First-principles data

Formula & Space group & Case & measured & Theory & Remark & Result \\
\hline
Cd2ZnS2Se & Imm2 & - & - & PET-OMat-S (machine-learned potential) & - & cell volume per atom 25.2 Å3/atom \\
MnVNP & Cc & under biaxial strain of -1.6% in the (001) plane & - & PBEsol & - & lattice parameter a 6.397 Å; lattice constant b 9.955 Å; lattice constant c 5.331 Å; ρ 5.904 g/cc; mean nearest-neighbour (NN) spacing 1.987 Å; shortest V–neighbor distance in the first coordination shell 1.983 Å \\
rutile titania & - & - & - & LDA & - & total energy with respect to the P3121 structure -206.2 meV/atom \\
Cd6S5Se & P3m1 & - & - & Stillinger-Weber (force field) & - & lowest optical-branch frequency at the BZ center (negative for an imaginary mode) 42.46 1/cm \\
PZT 50/50 & Pmm2 & - & PbZr0.5Ti0.5O3 (alloy): shear modulus = 30 GPa (ceramic, sample possibly porous) & MACE-MPA-0 (machine-learned potential) & doubtful: it relaxed to a cell whose proportions differ from the given one's by over 8% & Voigt–Reuss–Hill shear modulus 24.02 GPa; Young's modulus (Voigt–Reuss–Hill average) 64.02 GPa; Poisson's ratio (Hill) 0.333; longitudinal acoustic velocity (polycrystalline average) 3.615 km s⁻¹; transverse sound velocity v_t of the polycrystalline aggregate 1.811 km s⁻¹; elastic Debye temperature θ_D 246.8 K \\
NbMo2VS8 & P-6m2 & - & - & PBE+D3(BJ) & - & density of states within about 0.4 eV of the Fermi energy 0.318 states/eV per atom; spin polarization P close to the Fermi level -14.63 %; largest local magnetic moment (spin contribution) 0.761 Bohr magnetons \\
niobium monocarbide & P63/mmc & - & - & LDA & without LO-TO splitting & ω_max(Γ) 702 1/cm \\
potassium hexafluorovanadate(V) & P42/mcm & - & - & PBE+U & - & E_form -3.02 eV per atom \\
La2IrAuSi2 & Imm2 & - & - & r2SCAN+rVV10 & - & theoretical band gap 0.00 eV \\
wurtzite zinc(II) oxide & - & - & band gap = 3.2 eV (300 K) & GW (G₀W₀@PBEsol) & - & theoretical smallest direct gap 1.880 eV \\
WMoGe2Si2 & C2/m & under biaxial strain of +1.5% in the (010) plane & - & PBEsol & - & density of states within about 0.2 eV of the Fermi energy 0.180 states/eV per atom; strain energy 8.776 meV/atom; mean in-plane stress (negative in compression) 6.417 GPa \\
ZnSnO2 & - & sheet & - & PBEsol & doubtful & IP 5.16 eV \\
GaAl3As2Sb2 & P3m1 & - & - & SevenNet-0 (machine-learned potential) & - & elastic modulus C44 20.05 GPa \\
CsLiH2O2 & Pm & - & - & PBE0@PBE & - & theoretical band gap 5.51 eV \\
Rb3As5O9 & P31m & - & - & PBEsol & - & ρ 3.663 g/cc; mean nearest-neighbour (NN) spacing 1.947 Å; lattice parameter a 8.339 Å; lattice constant c 5.834 Å; Rb-site bond length averaged over the 7 nearest neighbours 3.083 Å \\
SrCd2Sb2 & P-3m1 & - & a = 4.709, c = 7.822 Å (diffraction) & PBE & - & lattice parameter a 4.794 Å; lattice constant c 7.895 Å; ρ 5.876 g/cc; mean nearest-neighbour (NN) spacing 3.015 Å; shortest Sb–neighbor distance in the first coordination shell 2.919 Å; largest Sb–ligand distance in the first coordination shell 3.399 Å \\
Ga3AlB2N6 & Amm2 & at 2 GPa & - & LDA & - & CBM effective mass 0.34 m_e \\
SmSbTe & P4/nmm & - & - & MACE-MPA-0 (machine-learned potential) & - & E_form -1.18 eV per atom \\
W4Mo3 & Fmmm & under biaxial strain of +0.5% in the (001) plane & - & PBEsol & - & cell volume per atom 15.7 Å3/atom \\
Mg2CdZnS4 & Cm & - & - & MACE-MPA-0 (machine-learned potential) & - & lowest optical-branch frequency at the BZ center (negative for an imaginary mode) 52.37 1/cm \\
PbSi3C4 & Amm2 & - & - & PBEsol & - & CBM effective mass 0.30 m_e \\
KYS2 & R-3m & - & - & GW (G₀W₀@PBE) & - & theoretical smallest direct gap 4.598 eV \\
BaGa2 & P4/nmm & - & - & r2SCAN & - & cell volume per atom 28.1 Å3/atom \\
HfSn2SSe5 & - & 2D form, biaxial in-plane strain ε = -1.5% & - & PBEsol & - & theoretical band gap 0.26 eV \\
tetragonal SrTiO3 & I4/mcm & - & band gap = 3.22 eV (perovskite, single crystal, 8 K, photoluminescence) & B3LYP & - & theoretical band gap 3.58 eV \\
SiGe5N8 & Pm & - & - & LDA & - & CBM effective mass 0.32 m_e \\
LaLuAl2O6 & P-3m1 & pressurized to 9 GPa & - & r2SCAN & - & lattice parameter a 3.468 Å; lattice constant c 11.34 Å; ρ 6.522 g/cc; mean nearest-neighbour (NN) spacing 1.914 Å; shortest Lu–neighbor distance in the first coordination shell 2.216 Å; largest Lu–ligand distance in the first coordination shell 2.216 Å \\
Li2AuSn & F-43m & pressurized to 6 GPa & Li2AuSn (F-43m) at ambient pressure: volume = 16.68 Å³/atom (diffraction) & SCAN & - & cell volume per atom 15.3 Å3/atom \\
Ba2AuGaO4 & P4/mmm & - & - & PBE & - & E_form -1.62 eV per atom \\
CdZrCSe & P3m1 & - & - & PBE & - & CBM effective mass 3.57 m_e \\
hexagonal lanthana & P-3m1 & under biaxial strain of +3% in the (0001) plane, other dimensions fixed & - & PBEsol & - & hole effective mass (harmonic mean over directions) 1.771 m_e; strain energy 27.60 meV/atom; mean in-plane stress (negative in compression) 8.850 GPa \\
graphane (CH) & P-3m1 & - & - & rev-vdW-DF2 & - & Voigt–Reuss–Hill shear modulus 66.70 GPa; Young's modulus (Voigt–Reuss–Hill average) 157.0 GPa; elastic modulus C11 545.5 GPa; elastic modulus C12 43.81 GPa; elastic modulus C13 3.47 GPa \\